Computed values

[hybrid DFT (HSE06)] YSeF (P63/mmc): volume = 21.4 Å³ per atom [experiment: YSeF (Pnma): volume = 21.28 Å³/atom (diffraction)]
[DFT (r2SCAN)] Ca2GaSr (P4/mmm): volume = 36.0 Å³ per atom
[r2SCAN+D3(BJ)] SiGeBi2Te6 (P31m): volume = 33.9 Å³ per atom
[DFT (r2SCAN)] AlGa2Te4 (I-42m) (remark: doubtful: it relaxed to a cell whose proportions differ from the given one's by over 8%): volume = 32.5 Å³ per atom